[r2SCAN+SOC] V3PdCu (I4mm), neutral Va_Pd center, supercell size: 25 atoms: D(E) averaged from about 0.4 eV below to about 0.4 eV above EF = 0.878 states/eV per atom
[DFT (r2SCAN)] LiTaCoGa (F-43m), (110) face, d_slab = 6.2 Å: E_surf = 2.21 J/m2
[hybrid DFT (HSE06)] VCo3 (Pm-3m): D(E) averaged from about 0.2 eV below to about 0.2 eV above EF = 0.305 states/eV per atom, mean carrier speed at the Fermi energy = 4.540 10⁵ m/s
[SevenNet-l3i5 (machine-learned potential)] Y2PdSe (R-3m): mean atomic volume = 25.4 Å³/atom
[DFT-LDA] VWTaC3 (P3m1), Cr_V center, substituted fraction x = 1/4: D(E) averaged from about 0.4 eV below to about 0.4 eV above EF = 0.518 states/eV per atom, spin polarization near the Fermi level = 4.05 %, cell spin magnetic moment = 1.152 Bohr magnetons, largest local magnetic moment (spin contribution) = 1.098 Bohr magnetons
[hybrid DFT (HSE06)] CsGaH4 (Pnma), (100) face, d_slab = 4.9 Å (remark: doubtful: the cells may differ in a second way, such as a distortion that only some of them made, so their differences needn't come from the stated change): calculated smallest direct gap = 5.942 eV
[DFT (r2SCAN)] FeNi4, (100) slab, ~7 Å thick ({211} of the parent cubic lattice): net spin moment = 1.16 μB/atom
[DFT (r2SCAN)] Co2MoSi3 (R3m): lattice parameter along the a axis = 3.811 Å, c = 19.00 Å
[hybrid DFT (HSE06)] Ca2Cu2AsSb (P-6m2) (remark: doubtful): calculated electronic band gap = 0.32 eV
[hybrid DFT (HSE06)] Cs2AuSb (Cmcm): calculated max. energy gap near EF = 1.714 eV, calculated energy separation between the highest filled and lowest empty states = 1.714 eV
[DFT (PBEsol)] PdAuIn2 (Fm-3m): mean atomic volume = 18.3 Å³/atom
[PBEsol+DMFT] Fe4Co3, (001) slab, thickness ≈ 10 Å, indexed as {100} in the underlying cubic cell, Cr substituted for the outermost Fe: calculated electronic band gap = 0.00 eV
[DFT (r2SCAN)] TaGe (P213): D(E) averaged from about 0.4 eV below to about 0.4 eV above EF = 0.334 states/eV per atom
[DFT (PBEsol)] Hf2VTa2C5 (Cm): D(E) averaged from about 0.4 eV below to about 0.4 eV above EF = 0.322 states/eV per atom
[DFT (r2SCAN)] UAu2 (P6/mmm) (remark: not the ground state): D(E) averaged from about 0.2 eV below to about 0.2 eV above EF = 1.030 states/eV per atom, mean carrier speed at the Fermi energy = 2.859 10⁵ m/s, spin polarization near the Fermi level = 31.94 %, largest local magnetic moment (spin contribution) = 2.522 Bohr magnetons; vs expt.: ordered moment = 1 μB (for U, 2 K, magnetometry and neutron diffraction)
[DFT (PBEsol)] MnN4H8Cl2 (C2/m), neutral Mn_Cl center, supercell size: 30 atoms: cell spin magnetic moment = 14 Bohr magnetons, largest local magnetic moment (spin contribution) = 4.279 Bohr magnetons
[DFT (PBEsol)] K3BiO4 (P-1): lattice parameter along the a axis = 6.433 Å, lattice parameter b = 6.580 Å, c = 7.687 Å, crystal density = 4.298 g/cc, ⟨dNN⟩ = 2.280 Å, shortest interatomic contact = 2.020 Å; vs expt.: a = 6.432, b = 6.573, c = 7.624 Å (single crystal, single-crystal X-ray diffraction, on the paper's own axes)
[DFT-LDA] Fe2IrRh3Pt3 (Cm) (remark: not the ground state; doubtful: it includes the strain energy of another functional's geometry): formation energy from the elements = -0.04 eV/atom
[vdW-DF-C09] YTi2Co3 (P4/mmm), (110) face, d_slab = 10.5 Å: calculated electronic band gap = 0.00 eV
[DFT (PBEsol)] Cu3SbS4 (Pmn21), Al substituting for Cu (site 2 of 2), 1 in 12: D(E) averaged from about 0.4 eV below to about 0.4 eV above EF = 0.406 states/eV per atom
[DFT (r2SCAN)] Ca2CuO3 (Immm), Te_Ca center, substituted fraction x = 1/10 (remark: doubtful: two programs disagree under PBEsol): energy of substitution = 6.48 eV
[DFT (r2SCAN)] Pb6CdTe7 (I4/mmm), neutral Vac_Pb center (site 3 of 3), 28-atom supercell, elemental reference states (remark: doubtful: it includes the strain energy of another functional's geometry): ΔEf = 2.34 eV
[HISS] Ga5PAs2Sb2 (Cm), (010) face, d_slab = 8.2 Å: calculated electronic band gap = 1.72 eV
[r2SCAN+rVV10] ScMnPt2 (I4/mmm), (100) face, d_slab = 8.2 Å (remark: doubtful: it includes the strain energy of another functional's geometry): E_surf = 1.96 J/m2
[DFT (r2SCAN)] NbAu2 (Cmcm), Cu_Au center, substituted fraction x = 1/24: lattice parameter along the a axis = 8.567 Å, lattice parameter b = 5.021 Å, c = 4.807 Å, average distance from the dopant site to its 12 nearest neighbors = 2.864 Å, lattice volume change on a per-atom basis = -0.707 %
[hybrid DFT (HSE06)] Mg3La4Ag (P4/mmm), neutral Ag vacancy, 32-atom cell, from the pure elements (remark: doubtful: it includes the strain energy of another functional's geometry): ΔEf = 1.31 eV
[mTASK] ordered MoSe0.5S1.5 (Pm), free-standing 2D crystal, 2 layers thick (remark: doubtful): E_vac − E_VBM = 5.86 eV
[HISS] HfZr2Rh3, (001) film, about 15 Å thick (on the ordered crystal's own axes), with Ir for the outermost Rh: D(E) averaged from about 0.2 eV below to about 0.2 eV above EF = 0.265 states/eV per atom
[r2SCAN+rVV10] Mo3RuCo2Si3 (P3m1), (11-20) surface, 7.9 Å film: D(E) averaged from about 0.2 eV below to about 0.2 eV above EF = 0.535 states/eV per atom
[EAM (force field)] FeCo4Pt5 (Pmmm): shear modulus (VRH average) = 64.56 GPa, VRH-averaged elastic modulus E = 177.2 GPa, Voigt-Reuss-Hill Poisson ratio ν_VRH = 0.372, polycrystalline longitudinal sound velocity = 4.407 km s⁻¹, shear sound speed (polycrystalline) = 1.987 km s⁻¹, Debye temperature ΘD from the average sound velocity = 284.7 K
[DFT (PBEsol)] Ir2CoAl4 (R-3m): frequency of the lowest Γ-point optical mode (negative values denote imaginary frequencies) = 73.79 cm-1
[SCAN+rVV10] Tl2ReCl6 (Fm-3m), Pb substituting for Tl, 1 in 8 (remark: not the ground state): cell spin magnetic moment = 11 Bohr magnetons, largest local magnetic moment (spin contribution) = 2.199 Bohr magnetons